| Crystal | Symmetry | Case | Functional | Remark | Result | experiment |
|---|---|---|---|---|---|---|
| NaGeSb | P3m1 | - | hybrid DFT (HSE06) | - | calculated smallest direct gap 1.041 eV; hole mass (harmonic mean over directions) 0.318 m_e | - |
| AlSiP | P3m1 | -1.5% uniaxial strain along [0001] | DFT (r2SCAN) | - | lattice constant a 3.871 Å; lattice constant c 9.377 Å; density 2.348 g/cm³; mean distance to the nearest neighbour 2.323 Å; shortest distance from Al to its first shell of neighbours 2.331 Å; longest distance from Al to its first shell of neighbours 2.448 Å | - |
| lithium iron(III) oxide | C2/m | - | hybrid DFT (HSE06) | - | largest spin moment on one atom 4.159 μB | LiFeO2 (tetragonal, I41/amd): ordered moment = 4.5 μB (for Fe, 77 K) |
| Mg$_{4}$RhNi | P4/mmm | - | DFT (r2SCAN) | doubtful | density of states within about 0.2 eV of the Fermi level 0.374 states/eV per atom | - |
| boron monosulfide | P$\bar{3}$m1 | cell parameters taken from BSe | PBEsol+D3(BJ) | - | lowest optical phonon at the zone centre (negative if imaginary) 197.2 cm⁻¹ | - |
| InS | R-3m | +4.5% shear strain between [11-20] and [0001] | DFT-LDA | without LO-TO splitting | highest zone-center phonon 302 cm-1 | unstrained InS (Pnnm): highest zone-centre phonon = 317.6 cm⁻¹ (single crystal, 300 K, Raman scattering) |
| HfNi$_{2}$Si$_{2}$ | I4/mmm | +2% axial strain in the [001] direction | DFT (PBEsol) | - | volume 13.3 Å³/atom | - |
| Zn$_{2}$SnSiP$_{4}$ | I$\bar{4}$ | - | r²SCAN+D3(BJ)-ATM | - | volume 20.5 Å³/atom | - |
| CuSi$_{2}$P$_{3}$ | Imm2 | P = 6 GPa | hybrid DFT (HSE06) | - | calculated smallest direct gap 0.204 eV | - |
| TaMo$_{4}$ | I4/m | +2.4% equibiaxial strain in (001) | DFT (PBEsol) | - | lowest optical phonon at the zone centre (negative if imaginary) 146.2 cm⁻¹ | - |
| CsAgAlF6 | C2 | - | DFT-LDA | - | formation energy -2.72 eV/atom | - |
| zinc indium selenide | P$\bar{4}$2m | - | evGW0@PBEsol | - | calculated smallest direct gap 1.792 eV | ZnIn2Se4 (alloy, I-42m): smallest direct gap = 1.82 eV |
| LaCuS$_{2}$ | Pmma | - | DFT (r2SCAN) | - | calculated band gap 0.40 eV | - |
| ordered WGe$_{0.5}$Si$_{1.5}$ | P4/mmm | - | SCAN | - | density of states within about 0.4 eV of the Fermi level 0.129 states/eV per atom | - |
| MgAg$_{2}$GeS$_{4}$ | I$\bar{4}$2m | - | hybrid DFT (HSE06) | - | formation energy -0.63 eV/atom | - |
| ordered Hg$_{0.25}$Cd$_{0.75}$Te | I$\bar{4}$2m | - | hybrid DFT (HSE06) | - | calculated smallest direct gap 1.086 eV | Hg0.25Cd0.75Te (alloy, F-43m): optical gap = 1.03 eV (film, electrodeposited, annealed at 300 C, optical absorption) |